DFT results

formula  space group  case  theory  result  experiment
Bi₂GeTe₄  C2/m  -  DFT-LDA  mean atomic volume 31.9 Å³/atom  Bi2GeTe4 (R-3m): volume 29.61 Å³/atom (diffraction)
indium aluminum nitride (InAlN₂)  R3̄m  under biaxial strain of +0.8% in the (112̄0) plane  r2SCAN meta-GGA  mean atomic volume 10.6 Å³/atom  -
Ta₂VRh intermetallic  P4/mmm  -  DFT (PBEsol)  lowest optical phonon frequency at Γ (imaginary shown as negative) 104.0 cm⁻¹; ρab (phonon-limited, 300 K) 27.65 μΩ-cm; ρph(300 K) along c 46.77 μΩ-cm; electron-phonon coupling parameter 0.591; electron mean free path at room temperature 3.680 nm  -
magnesium gold boride (MgAu₃B)  Amm2  -  HSE06 hybrid DFT  electronic density of states near the Fermi level (within about 0.2 eV) 0.268 states/eV per atom  -
vanadium gallium fluoride (VGaF₆)  R3̄  at the lattice parameters of NiGaF₆  DFT (PBEsol)  lowest optical phonon frequency at Γ (imaginary shown as negative) 160.7 cm⁻¹  -
Ga₆PAs₅  P3m1  -  r2SCAN meta-GGA  mean atomic volume 22.3 Å³/atom  -
Ga3Bi3Te4Se2  P-1  -  r2SCAN meta-GGA  mean atomic volume 29.5 Å³/atom  -
Ga2O3  R-3  -  r2SCAN+D3(BJ)-ATM  εs 13.9  Ga2O3 (C2/m): static permittivity 10 (approximate)
ScTiW₄ intermetallic  F4̄3m  at the lattice parameters of ScTiFe₄  r2SCAN meta-GGA  electronic density of states near the Fermi level (within about 0.2 eV) 0.488 states/eV per atom  -
BeZnGe2P2As2  P1  -  r2SCAN meta-GGA  mean atomic volume 19.8 Å³/atom  -
sphalerite ZnSe  -  under biaxial strain of -2% in the (110) plane  WC  calculated electronic band gap 1.13 eV  ZnSe (F-43m): band gap 2.7 eV (p-type)
NaSr2LaSe4  P2/m  -1.5% biaxial strain in the (001) plane  MS1  mean atomic volume 29.3 Å³/atom  -
mercury aluminum lead chloride (HgAl₂PbCl₄)  C2/m  at the lattice parameters of HgIn₂PbCl₄  r2SCAN+SOC  electronic density of states near the Fermi level (within about 0.2 eV) 0.154 states/eV per atom  -
Ge₃BiGaTe₆  R3m  -  HSE06 hybrid DFT  calculated electronic band gap 0.00 eV  -
zirconium germanide (ZrGe)  F4̄3m  -  SCAN  relative energy vs. the Fm3̄m polymorph 1040 meV atom⁻¹  -
lead zinc oxide (PbZnO₂)  Pnma  under 8 GPa  vdW-DF3-opt2  mean atomic volume 13.2 Å³/atom  -